Within PBE, Ba2TiSnO6 (P4/mmm) is found to have a computed band gap of 2.16 eV.

Within WC, rhombohedral indium aluminum oxide InAlO$_{3}$ (R32) (+2.25% [1$\bar{1}$00] uniaxial strain) is found to have a computed band gap of 2.34 eV.

Within PBEsol, V3W4N7 (P3m1) is found to have a computed band gap of 0.00 eV.

Within PBEsol, ThOs2 (Fd-3m) is found to have a computed band gap of 0.00 eV.

Within HSE06@PBE, GaAl4Sb5 (Imm2) is found to have a computed band gap of 1.52 eV. In the lab, Al0.8Ga0.2Sb (alloy, F-43m) shows a band gap of 1.49 eV (300 K, cast ingot, p-type 8.6e17 to 2.8e18 cm-3, optical).

Within LDA, tetragonal Mn$_{6}$ZnGeC$_{2}$ (P4/mmm) (+1.5% [001] uniaxial strain) is found to have a computed band gap of 0.00 eV.

wurtzite MgO (+0.8% [0001] uniaxial strain) was studied in HSE06@PBE, where its computed band gap equals 5.09 eV. In the lab, unstrained MgO (Fm-3m) shows a band gap of 7.7 eV (direct, optical).

hexagonal MoSSe (P$\bar{6}$m2) (-0.8% [1$\bar{1}$00] uniaxial strain) was studied in PBE+D3(BJ), where its computed band gap equals 0.74 eV. As measured, MoSSe (P3m1) has an optical gap of 1.78 eV (film, 1 layer, 0 K, photoluminescence of the neutral exciton).

tetragonal ZrO$_{2}$ was studied in BLYP, where its computed band gap equals 3.87 eV. Experimentally, it has a band gap of 5.8 eV (tetragonal).

filled skutterudite LaFe$_{4}$As$_{12}$ (Im$\bar{3}$) was studied in optB86b-vdW, where its computed band gap equals 0.00 eV. As measured, LaFe4As12 (Im-3) has a band gap of 0 eV (a metal, no gap).

Ga3AlO6 (Cm) was studied in HSE06@PBE, where its computed band gap equals 4.49 eV. As measured, Al0.5Ga1.5O3 (alloy, monoclinic beta, C2/m) has a band gap of 5.15 eV (film, XPS energy loss onset).

In2GaAlSb4 (P3m1) (-3.6% biaxial strain in the (11-20) plane) was studied in PBE, where its computed band gap equals 0.00 eV.

Within GW (G0W0 from PBE), α-LiAlO$_{2}$ (R$\bar{3}$m) (uniaxial [0001] strain of +1%, laterally clamped) is found to have a computed band gap of 9.22 eV.

Within HSE06, SnSi2O6 (C222) (at 12 GPa) is found to have a computed band gap of 3.92 eV.

Within HSE06@PBE, cubic HfSiO$_{4}$ (F$\bar{4}$3m) (uniaxial [111] strain of -3.6%, laterally clamped) is found to have a computed band gap of 6.42 eV. Experimentally, unstrained HfSiO4 (amorphous) has a band gap of 6.0 eV.

hexagonal Cd$_{2}$PH (P$\bar{6}$m2) (external pressure of 6 GPa) was studied in HSE06, where its computed band gap equals 0.55 eV.

Li2AuAgSn2 (P-6m2) (+2% biaxial strain in the (0001) plane, other dimensions held) was studied in LDA, where its computed band gap equals 0.00 eV.

Within PBEsol, Fe2Co5Pt3 (P3m1) is found to have a computed band gap of 0.00 eV.

Within r2SCAN+rVV10, tetragonal lanthanum bismuth gallium oxide LaBiGa$_{2}$O$_{6}$ (I$\bar{4}$2m) is found to have a computed band gap of 2.90 eV.

Within PBE0, monoclinic tungsten molybdenum oxide WMo$_{3}$O$_{12}$ (Pm) (under biaxial strain of +0.5% in the (001) plane) is found to have a computed band gap of 3.44 eV.

Within r2SCAN, tetragonal lead bismuth tantalum oxide Pb$_{2}$BiTaO$_{6}$ (P4/mmm) (external pressure of 3 GPa) is found to have a computed band gap of 0.00 eV.

orthorhombic BaSrHfTiO$_{6}$ (Pmm2) was studied in GW (G0W0 from PBE), where its computed band gap equals 4.32 eV.

monoclinic palladium cobalt nickel oxide Pd$_{2}$CoNiO$_{4}$ (P2/m) (uniaxial [001] strain of -4.5%, laterally clamped) was studied in PBEsol, where its computed band gap equals 0.00 eV.

wurtzite AlSb was studied in GW (G0W0 from PBEsol), where its computed band gap equals 1.50 eV. Experiment gives AlSb (F-43m) a band gap of 1.62 eV (300 K).

Within AM05, monoclinic potassium lithium manganese oxide KLiMn$_{3}$O$_{6}$ (C2) (external pressure of 12 GPa) is found to have a computed band gap of 0.37 eV.

rhombohedral palladium platinum telluride PdPtTe$_{2}$ (R3m) was studied in r2SCAN+rVV10, where its computed band gap equals 0.00 eV.

Within HSE06, orthorhombic SnSi$_{3}$Ge$_{4}$ (Amm2) (+2.4% [010] uniaxial strain) is found to have a computed band gap of 0.42 eV.

tetragonal intermetallic TiMo$_{3}$Co$_{8}$ (P$\bar{4}$m2) (under biaxial strain of -1% in the (001) plane) was studied in PBEsol, where its computed band gap equals 0.00 eV.

orthorhombic Ge$_{2}$SSe (Pmn2$_{1}$) (+2.4% [100]/[001] shear strain) was studied in GW (G0W0 from PBE), where its computed band gap equals 1.30 eV. In experiments on unstrained Ge2SSe (alloy, Pnma), the band gap is 1.28 eV (optical absorption).

Within LDA, orthorhombic palladium chloride PdCl$_{2}$ (Pnnm) (in the CrCl$_{2}$ lattice) is found to have a computed band gap of 0.00 eV.

Within PBEsol, trigonal Zn$_{2}$SSe (P3m1) (uniaxial [0001] strain of +1%, laterally clamped) is found to have a computed band gap of 1.27 eV.

Within HSE06, BiMnS3 (C2/m) is found to have a computed band gap of 0.54 eV.